First-principles data

When sodium auride (NaAu) (Fd3̄m) is calculated with AM05+SOC, the volume is 19 Å³/atom. We ran PW91 on indium monotelluride-II (at 8 GPa) and found that its volume is 27 Å³/atom. As measured, InTe (Fm-3m) at ambient pressure has a volume of 29.22 Å³/atom (diffraction).